First-principles data

HSEsol run on TiBr2 [P-3m1] finished: calculated band gap = 2.29 eV
G0W0 from r²SCAN, plus r²SCAN's shift by spin-orbit coupling run on HgCl2 [Pnma], on the r2SCAN+rVV10 structure finished: calculated band gap = 5.17 eV [observed: band gap = 4.4 eV]
r²SCAN0 run on Bi6Cu3S10I [Pnma], on the r2SCAN structure finished: calculated band gap = 2.17 eV
optB88-vdW run on CsCdAuS2 [Cmme] finished: calculated band gap = 2.08 eV [observed: CsCdAuS2 (phase not stated): band gap = 3.0 eV]
QSGW with the vertex run on pyrochlore Sn2Ta2O7, on the r2SCAN structure finished: calculated band gap = 3.01 eV
AM05 run on MnGeAs2 [I-42d] finished: calculated band gap = 0.44 eV
revPBE+D3 run on CaB6 [Pm-3m] finished: calculated band gap = 0.00 eV [observed: band gap = 1.0 eV (at X point, approximate, ARPES)]
mBJ run on LuCd4O(BO3)3 [Cm], on the r2SCAN structure finished: calculated band gap = 4.25 eV
DFT (LDA) run on chalcopyrite ZnGeP2 [I-42d] finished: calculated band gap = 1.01 eV [observed: band gap = 2.2 eV]
evGW0 run on perite PbBiO2Cl, on the r2SCAN structure finished: calculated band gap = 3.62 eV [observed: optical gap = 2.45 eV (at an unstated temperature, by diffuse reflectance, on a powder)]
DFT-HSE06 run on Ba2B10O17 [P-1] (remark: it relaxed far from the starting structure) finished: calculated band gap = 7.54 eV
r²SCANh run on Ni3V2O8 [Cmce] finished: calculated band gap = 3.42 eV [observed: band gap = 2.29 eV (Kagome staircase, single crystal, 300 K, optical absorption)]
optB86b-vdW run on ZrCl3 [P63/mcm] finished: calculated band gap = 0.00 eV
optB88-vdW run on perovskite TbScO3 (remark: 4f levels left out) finished: calculated band gap = 4.49 eV [observed: TbScO3 (Pnma): band gap = 5.61 eV (film, ellipsometry)]
rev-vdW-DF2 run on akimotoite (MgSiO3) [R-3] finished: calculated band gap = 6.01 eV [observed: MgSiO3 (enstatite, Pbca): band gap = 8.8 eV (300 K, normal-incidence specular reflectance)]
G0W0 from r²SCAN run on Tl2TeI6 [P21/c], on the r2SCAN+rVV10 structure finished: calculated band gap = 2.46 eV [observed: optical gap = 1.47 eV (optical)]